DFT results

When NaI (Fm-3m) (at 1 GPa) is calculated with DFT (r2SCAN), the a-axis length is 6.340 angstrom, the density is 3.907 g/cc, the ⟨d_NN⟩ is 3.170 angstrom, the shortest I nearest-neighbour distance is 3.170 angstrom, the d_max from I to its first coordination shell is 3.170 angstrom and the relative change in volume ΔV/V_0 is -4.873 %. In the lab, NaI (Fm-3m) at ambient pressure shows a density of 3.667 g/cm³. In the lab, NaI (rocksalt, Fm-3m) at ambient pressure shows a = 6.473 Å (298 K). We ran DFT (r2SCAN) on Heusler LuCu2In (Fm-3m) (at 15 GPa) and found that its mean atomic volume is 15.3 Å3/atom. When LuCu2In (Fm-3m) at ambient pressure is measured, the volume is 17.24 Å³/atom (diffraction).